Calculated properties

r²SCAN predicts that Cs2PdI6 in Fm-3m has a volume per atom of 43 Å3/atom. PET-OMat-S (machine-learned potential) predicts that MnFePt6 in P4/mmm has a volume per atom of 15 Å3/atom. PBE predicts that WSe3 in Pm-3m has a volume per atom of 30 Å3/atom. PET-MAD-S 1.6 (machine-learned potential) gives HfZrO4 in Pmmn a volume per atom of 11 Å3/atom. PBE gives CdHgS2 in R3m a volume per atom of 27 Å3/atom. r²SCAN predicts that SnGeTe4 in Cmc21 has a volume per atom of 33 Å3/atom. PET-OMAD-S+D3(BJ) (machine-learned potential) gives Al2NP in P3m1 (P = 5 GPa) a volume per atom of 14 Å3/atom. PBE+D3(BJ) gives Ge5SiP6 in Cm a volume per atom of 20 Å3/atom. rSCAN predicts that B2 AuZn in Pm-3m has a volume per atom of 16 Å3/atom. As measured, it has a volume of 15.48 Å³/atom (diffraction). r2SCAN+D3(BJ) gives WMo2ReS8 in Pmm2 (uniaxially strained by +2% along [100]) a volume per atom of 18 Å3/atom. PBEsol gives Na3Hg in I4/mmm a volume per atom of 27 Å3/atom. r²SCAN gives NaCl-type CsF a volume per atom of 27 Å3/atom. Experiment gives CsF (Fm-3m) a volume of 27.11 Å³/atom (diffraction). PET-OMAD-S (machine-learned potential) predicts that D023 HfAl3 (P = 5 GPa) has a volume per atom of 16 Å3/atom. PET-OMat-S (machine-learned potential) predicts that MnP-type CrP has a volume per atom of 12 Å3/atom. In the lab, it shows a volume of 12.47 Å³/atom (diffraction). SevenNet-0 (machine-learned potential) gives Ru2PtAgAl4 in R-3m a volume per atom of 14 Å3/atom. LDA predicts that Ag5InSn2 in Pmm2 has a volume per atom of 19 Å3/atom. PET-MAD-S 1.6+D3(BJ) (machine-learned potential) gives SnSi6C7 in R3m (uniaxially strained by -1.5% along [0001]) a volume per atom of 11 Å3/atom. ADP (force field) predicts that ZrNb3 in Cmmm ((001) in-plane biaxial strain of +1.2%) (remark: doubtful: it relaxed to a cell whose proportions differ from the given one's by over 8%) has a volume per atom of 19 Å3/atom. rigid-ion Morse (force field) predicts that ilmenite-type SnMnO3 in R-3 (at 2.5 GPa) has a volume per atom of 12 Å3/atom. Measurements on SnMnO3 (R-3) at ambient pressure find a volume of 12.02 Å³/atom (diffraction). PBE predicts that Ge5Sn3 in P3m1 has a volume per atom of 28 Å3/atom. rigid-ion Morse (force field) predicts that BaZrGe2O7 in Imma has a volume per atom of 12 Å3/atom. AM05 gives Cd4SSe3 in Cm a volume per atom of 28 Å3/atom. PBE predicts that rock-salt PbTe in Fm-3m has a volume per atom of 36 Å3/atom. As measured, it has a volume of 29.18 Å³/atom (diffraction). PBE predicts that HfTiZr2O8 in P-42m (uniaxially strained by +1.5% along [001]) has a volume per atom of 11 Å3/atom.